First-principles data

LiSc3S4 [R-3m], (01-18) surface
functional: r²SCAN+rVV10
surface energy: 0.72 J/m2

Cu1 Ga1 Sn1 Te4 [I-4, no. 82], temperature: 300
functional: r²SCAN
lattice thermal conductivity in its best direction at 300 K by the Boltzmann equation in r2SCAN: 4.35 W/(m K)
mean lattice thermal conductivity with one isotope of each element at 300 K by the Boltzmann equation in r2SCAN: 4.16 W/(m K)
share of the heat-carrying phonons' scattering that is by four-phonon collisions at 300 K by the Boltzmann equation in r2SCAN: 9.6 %
free path beyond which half of the heat is carried at 300 K by the Boltzmann equation in r2SCAN: 85.7 nm
lattice thermal conductivity along a at 300 K by the Boltzmann equation in r2SCAN: 3.95 W/(m K)
lattice thermal conductivity along b at 300 K by the Boltzmann equation in r2SCAN: 3.95 W/(m K)

Hg2 In1 Li1 S4 [I-42m, no. 121], bands: hse06, direction: fastest, kelvin: 300, field: 100, length: 50
functional: ensemble Monte Carlo (on r²SCAN's valleys corrected by HSE06)
maximum drift velocity of electrons: 1.74 10⁷ cm/s
field at which electrons reach 90% of their maximum velocity: 55 kV/cm
field at the electrons' peak velocity: 71 kV/cm
fall of the electrons' velocity between the field of its maximum and twice that field: 28 %
drift velocity of electrons at 100 kV/cm: 1.53 10⁷ cm/s
mean energy of electrons at 100 kV/cm: 0.782 eV

Ta2Nb4PtAl [Pmmm], (211) surface
functional: r²SCAN
work function: 4.01 eV

Pb2 Tl1 [P-3m1, no. 164], spin-orbit: if heavy
functional: Eliashberg theory (on r²SCAN's linear response, with PBEsol's spin-orbit correction)
coherence length without defects in r2SCAN, with any correction for spin-orbit coupling: 45 nm
spread of the superconducting gap over the Fermi surface in r2SCAN, with any correction for spin-orbit coupling: 28 %
product of λ and the phonons' mean square energy in r2SCAN, with any correction for spin-orbit coupling: 46 meV²

Ge1 Te2 Tl1 [Pbam, no. 55], (100) face
functional: r²SCAN+rVV10
remark: perhaps lowered by a distortion
surface energy: 0.24 J/m2

Al1 Ga1 Sc2 [Fm-3m, no. 225], (211) face
functional: r²SCAN+rVV10
surface energy: 1.53 J/m2

Mn1 N2 Sn1 [Pna2$_1$, no. 33]
functional: r²SCAN
energy of formation: -0.17 eV/atom

Nb1 Tc2 W1 [Fm-3m, no. 225]
functional: r²SCAN
volume: 15.5 Å³/atom

Al1 Fe1 [P4/mmm, no. 123]
functional: r²SCAN
largest atomic moment: 2.46 μB
magnetisation: 0.00 T
size of the spin polarisation at Fermi level: 0.00 %
lead of parallel spins over the best other order: -111 meV per magnetic atom
experimental value: Al1 Fe1 (Pm-3m): ordered moment = 0 μB (for Fe)

α-Ag$_3$VO$_4$
functional: r²SCAN+U
volume: 14.5 Å³/atom
experimental value: volume = 14.55 Å³/atom (153 K, diffraction)

Cr2 Mg1 O9 P2 [Pnma, no. 62]
functional: r²SCAN+DMFT at 600 K with no U on the anions, paramagnetic, at long wavelengths
long-wave refractive index by DMFT: 1.84

Be1 Ge1 N2 [Pmc2$_1$, no. 26], (130) face
functional: r²SCAN
surface energy: 2.27 J/m2

KVO2 [C2/m], temperature: 300
functional: Boltzmann equation in the hybrid HSE06
mean width of the phonons, as a share of their frequency, in HSE06 at 300 K: 2.4 %
share of the lattice thermal conductivity that is tunnelling between modes at 300 K by the Boltzmann equation in HSE06: 2.64 %

As3 Tb4 [I-43d, no. 220]
functional: r²SCAN+rVV10
volume: 23.3 Å³/atom

hexagonal Bi$_2$Ge$_2$Te$_5$
functional: r²SCAN+rVV10
volume: 31.1 Å³/atom

Sc2 Y1 Zr1 [R-3m, no. 166]
functional: PBEsol
shear modulus: 26 GPa
Young's modulus: 68 GPa

Si1 Ti1 Y1 [P4/nmm, no. 129], (001) face
functional: r²SCAN+rVV10
surface energy: 0.98 J/m2

AlB2-type HfB$_2$ [P6/mmm, no. 191]
functional: r²SCAN
net moment: 0.00 μB/atom

Co12 Cu1 Mn1 Sn7 Zr7 [F-43m, no. 216]
functional: PBEsol
remark: the magnetic order is undecided
net moment: 0.14 μB/atom

α-NF3 [Pnma], (210) surface
functional: r²SCAN+rVV10
surface energy: 0.08 J/m2

Ca5 Te8 Y3 [P4/mmm, no. 123]
functional: r²SCAN+rVV10
volume: 30.6 Å³/atom

N4 P1 Re1 [I-4, no. 82]
functional: r²SCAN
theoretical band gap: 1.82 eV

Ni1 O6 V2 [P2$_1$/c, no. 14], (110) face
functional: r²SCAN
surface energy: 0.66 J/m2